Experimentally, Be2CsBO3F2 (R32) has a volume of 13.58 Å³/atom (293 K, diffraction). With MACE-MPA-0 (machine-learned potential), we obtain for Be2CsBO3F2 [No. 155] a volume of 14.5 Å³ per atom.
Calculations on InAgTe2 [P-421m] (+4.5% biaxial strain in the (100) plane) with r²SCAN (remark: doubtful) yield a density of states within about 0.2 eV of the Fermi level of 0.199 states/eV per atom.
When TaN (phase not stated) is measured, the formation enthalpy is -58.2 kcal/mol (298 K). With r2SCAN+rVV10, we obtain for TaN [P63/mmc] an energy of formation of -1.15 eV per atom.
With GFN1-xTB (tight binding), we obtain for Mo3TaS4Se4 [No. 156] (remark: doubtful: it relaxed to a cell whose proportions differ from the given one's by over 8%) a volume of 18.6 Å³ per atom.
In the lab, unstrained Zr0.5Ti0.5O2 (alloy, Pbcn) shows a band gap of 3.65 eV (diffuse reflectance at room temperature). Calculations on ordered Zr0.5Ti0.5O2 [No. 13] (+2.4% biaxial strain in the (001) plane, other dimensions held) with PBEsol yield a theoretical smallest direct gap of 2.627 eV.
With r²SCAN, we obtain for strontium aluminum tantalate [No. 123] (remark: doubtful) a mean electron mass of 0.43 electron masses.
Calculations on Ru2SrBaO6 [No. 225] with LDA (remark: doubtful: it includes the strain energy of another functional's geometry) yield an energy of formation of -2.12 eV per atom.
In experiments on SnPt3 (Pm-3m), the volume is 16.00 Å³/atom (diffraction). With MS2, we obtain for Cu3Au-type SnPt3 a volume of 15.9 Å³ per atom.
Calculations on ordered NiGe0.5Si0.5 [No. 4] (-0.5% biaxial strain in the (001) plane) with PBEsol yield a longest distance from Si to its first shell of neighbours of 2.896 Å and a strain normal to the (001) plane of 0.758 %.
With TPSS, we obtain for Zn2CdS3 [No. 156] (-3.6% uniaxial strain along [1-100]) a theoretical band gap of 1.44 eV.
Calculations on Hg5S2Se2Te [I-4m2] with SCAN (remark: doubtful: it includes the strain energy of another functional's geometry) yield an energy of formation of -0.16 eV per atom.
Calculations on ordered Ge0.25Si0.75O2 [No. 47] with PBE yield a hole mass (harmonic mean over directions) of 1.323 m_e.
With WC, we obtain for Zr2Pb2P3Cl3 [No. 187] (remark: doubtful: it includes the strain energy of another functional's geometry) an energy of formation of -0.69 eV per atom.
Calculations on Re4Y2SiGeC2 [No. 38] with PBEsol yield a density of states within about 0.2 eV of the Fermi level of 0.469 states/eV per atom.
Calculations on HfSnPb2O6 [No. 160] with SevenNet-0 (machine-learned potential) yield an energy relative to the P4/mmm structure of -30.54 meV/atom.
Calculations on Sb3B4N7 [Cm] (at 2 GPa) with LDA (remark: doubtful: the gap is so narrow that the bands may be crossed or inverted) yield a theoretical smallest direct gap of 0.206 eV.
Calculations on CuCo3 [No. 65] with EAM (force field) yield a lowest optical phonon at the zone centre (negative if imaginary) of 124.1 cm⁻¹.
When WS2 (P63/mmc) is measured, the Young's modulus is 302.4 GPa (monolayer). With rVV10, we obtain for 3R-tungsten disulfide [No. 160] a shear modulus (Hill average) of 38.47 GPa, a Young's modulus (Hill average) of 95.06 GPa, an elastic constant C11 of 227.4 GPa, an elastic constant C12 of 54.12 GPa and an elastic constant C13 of 15.77 GPa.
With PBEsol, we obtain for zinc metastannate [No. 155] (at 15 GPa) a volume of 10.6 Å³ per atom.
Calculations on Sn3CdO4 [No. 99] with optB88-vdW yield an energy of formation of -1.30 eV per atom.
Calculations on NbZrN2 [No. 187] (+0.5% biaxial strain in the (0001) plane) with optB88-vdW yield a density of states within about 0.2 eV of the Fermi level of 0.407 states/eV per atom, a mean Fermi velocity of 4.053 10⁵ m/s, an energy relative to the unstrained cell of 1.087 meV/atom and a mean in-plane stress, positive in tension of 2.901 GPa.
With PBE, we obtain for InAlSc8N10 [No. 166] (at 9 GPa) a theoretical band gap of 0.24 eV.
Calculations on B2 CdAu (+1% biaxial strain in the (110) plane) with PET-OMAD-S (machine-learned potential) yield an energy relative to the unstrained cell of 1.586 meV/atom and a mean in-plane stress, positive in tension of 1.353 GPa.
With HSE06@PBE, we obtain for NbCs3O8 [No. 121] a theoretical band gap of 5.10 eV.
With PBE, we obtain for PbCs2O3 [No. 36] (+2% uniaxial strain along [001], other dimensions held) an energy relative to the unstrained cell of 2.226 meV/atom and a uniaxial stress, positive in tension of 1.627 GPa.
As measured, Co (P63/mmc) at ambient pressure has an ordered moment of 1.72 μB (for Co, 0 K, neutron diffraction). With r²SCAN, we obtain for hcp cobalt (at 20 GPa) a density of states within about 0.2 eV of the Fermi level of 0.672 states/eV per atom, a spin polarisation near the Fermi level of -66.28 % and a largest spin moment on one atom of 1.822 μB.
With HSE06@PBE, we obtain for ZnSrF4 [No. 36] a theoretical smallest direct gap of 7.180 eV.
In experiments on HfO2 (P21/c), the formation enthalpy is -1144.7 kJ/mol (monoclinic, 298 K). Calculations on monoclinic hafnium oxide with SevenNet-0 (machine-learned potential) yield an energy of formation of -3.59 eV per atom.
With PBEsol, we obtain for Al2NiNb [No. 119] a density of states within about 0.2 eV of the Fermi level of 0.850 states/eV per atom.
With PBE, we obtain for Pt2Ge [No. 62] a density of states within about 0.4 eV of the Fermi level of 0.253 states/eV per atom.
With LDA, we obtain for ordered In0.5Ga0.5Se [No. 187] an energy of formation of -0.52 eV per atom.
With PET-MAD-S 1.6 (machine-learned potential), we obtain for Nb5HfN6 [No. 155] (remark: without LO-TO splitting) a top optical phonon of 676 cm⁻¹.